First-principles data

Within PBEsol, CrB in Cmcm is found to have an E_f of -0.58 eV per atom. As measured, CrB (Cmcm) has a formation enthalpy of -75.4 kJ/mol (orthorhombic).
Within r²SCAN+D4, LuNiSi3 in Cmmm is found to have an E_f of -0.69 eV per atom.
Within HSE06, chalcopyrite ZnSnAs2 in I-42d, no. 122 is found to have an E_f of -0.26 eV per atom. Experimentally, it has a formation enthalpy of -58.6 kJ/mol.
Within HSEsol, AuBe5-type ZrNi5 in F-43m is found to have an E_f of -0.33 eV per atom. Measurements on it find a formation enthalpy of -209.9 kJ/mol (powder, calorimetry).